Computed values

When Mg5SrP4 (P-3m1, No. 164) is calculated with DFT (PBEsol), the volume is 21.0 A^3/atom.
When Fe2Ca3O4Cl2 (I4/mmm, No. 139) is calculated with r2SCAN meta-GGA, the volume is 14.5 A^3/atom.
We ran DFT (PBEsol) on Mn4HfSc5 (P4/mmm, No. 123) and found that its volume is 17.1 A^3/atom.
We ran rVV10 on titanium dichloride (TiCl2) (Fmm2, No. 42) ((010) plane strained biaxially by +1%) and found that its volume is 20.0 A^3/atom.
We ran DFT (PBEsol) on Co6HfTaTiSi6 (Fmm2) (at 15 GPa) and found that its volume is 11.8 A^3/atom.
We ran r2SCAN meta-GGA on PtBa2LiO6 (P4/mmm, No. 123) (P4/mmm ordering, 33% unlike pairs) and found that its volume is 13.4 A^3/atom.
When rock salt gallium telluride (Fm-3m, No. 225) (+0.75% uniaxial deformation along [001]) is calculated with DFT (PBEsol), the volume is 24.5 A^3/atom. As measured, unstrained GaTe (C2/m) has a volume of 29.94 Å³/atom (diffraction).
We ran rVV10 on C14H12Br4 (P-1, No. 2) (pressurized to 0.5 GPa) and found that its volume is 11.7 A^3/atom. In the lab, C14H12Br4 (P-1) at ambient pressure shows a volume of 12.28 Å³/atom (100 K, diffraction).
We ran PET-OMat-S (machine-learned potential) on double perovskite YNaCs2Br6 ((001) plane strained biaxially by -0.8%) and found that its volume is 37.6 A^3/atom. As measured, unstrained YNaCs2Br6 (Fm-3m) has a volume of 36.12 Å³/atom (diffraction).
When Ti4PdCu (P4/mmm) is calculated with vdW-DF2, the volume is 16.7 A^3/atom.
We ran rev-vdW-DF2 on Mo3Se4Te2 (P3m1, No. 156) (pressurized to 4 GPa) and found that its volume is 21.2 A^3/atom.
We ran PET-MAD-S 1.6 (machine-learned potential) on GaAlSc2N4 (Pm, No. 6) (pressurized to 5 GPa) and found that its volume is 11.7 A^3/atom.